Task: estimate the DFT-HSE06 result for Co2 Y1 Zn3 in Cmmm.
Answer: calculated band-gap energy 0.00 eV

Q: What does HSE12 give for Ca1 Cu2 Zn2 in I4/mmm?
A: The mean atomic volume is 18.3 Å³/atom.

Task: estimate the DFT-r2SCAN result for Co3 Cu1 Ni2 Pt6 in C2/m.
Answer: magnetic moment 0.73 Bohr magnetons per atom

Task: estimate the DFT-PBEsol result for cubic perovskite CsMgCl3 in Pm-3m (at 2 GPa).
Answer: calculated band-gap energy 4.38 eV
In the lab, CsMgCl3 (P63/mmc) at ambient pressure shows a band gap of 8.5 eV.

Task: estimate the optB88-vdW result for SrAlGaS4 in I222.
Answer: maximum zone-centre vibrational frequency of the computational cell 458.0 1/cm and SrAl₂S₄–SrGa₂S₄ mixing energy (I422 endmembers as reference) 1.388 meV per atom

Q: What does PBEsol+DMFT give for Hf3 N6 Ti2 Zr1 in P6̄m2?
A: The largest screened d-shell local moment in the paramagnetic phase is 0.061 μB, the largest instantaneous d-shell moment m_inst is 1.401 μB and the effective mass enhancement is 1.063.

Q: What does DFT (LDA) give for monoclinic aluminum niobate in C2/m (+1% biaxial strain in the (001) plane)?
A: The mean atomic volume is 11.7 Å³/atom.

Task: estimate the BEEF-vdW result for Hf1 Nb1 in Fd3̄m (remark: without LO-TO splitting).
Answer: maximum zone-center phonon frequency (no LO-TO splitting) 161 1/cm

Task: estimate the DFT-HSE06 result for Nb3 W5 in C2.
Answer: density of states N(E) averaged over approximately EF ± 0.2 eV 0.413 states/eV per atom

Q: What does DFT-PBEsol give for TaAl in P-6m2?
A: The density of states N(E) averaged over approximately EF ± 0.2 eV is 0.493 states/eV per atom, the mean Fermi speed is 5.896 10⁵ m/s, the Drude ħω_p (rms average over x, y and z) is 5.606 eV, the ωp (basal plane) is 6.390 eV, the ωp ∥ c is 3.552 eV and the directionally averaged resistivity–mean free path product is 10.41 10⁻¹⁶ Ω m².

Q: What does BEEF-vdW give for 1T-tantalum diselenide (+0.8% uniaxial strain along [11-20])?
A: The calculated band-gap energy is 0.00 eV.
When unstrained TaSe2 (P63/mmc) is measured, the band gap is 0 eV (a metal, no gap).

Q: What does DFT-r2SCAN give for wurtzite CdTe in P63mc (-0.75% biaxial strain in the (11-20) plane)?
A: The mean atomic volume is 35.0 Å³/atom.
When unstrained CdTe (F-43m) is measured, the volume is 34.01 Å³/atom (diffraction).

Task: estimate the DFT-r2SCAN result for Li7 O6 Ta1 in R3 (-2.25% biaxial strain in the (11-20) plane, other dimensions held).
Answer: mean NN distance 1.878 Å, shortest O–neighbor distance in the first coordination shell 1.816 Å and largest O–ligand distance in the first coordination shell 2.069 Å

Q: What does rVV10 give for Mg2 Pd1 Pt1 Si4 Sr2 in C222 (+1.5% biaxial strain in the (100) plane)?
A: The density of states N(E) averaged over approximately EF ± 0.2 eV is 0.336 states/eV per atom, the strain energy is 4.049 meV per atom and the direction-averaged in-plane stress σip (positive for tension) is 2.197 GPa.

Task: estimate the HISS result for In1 O2 Ti4 Zn1 in P6̄m2 (-2.4% biaxial strain in the (10-10) plane).
Answer: mean atomic volume 12.9 Å³/atom

Task: estimate the DFT-r2SCAN result for Cd2 S1 Se1 in P4̄m2.
Answer: mean atomic volume 27.1 Å³/atom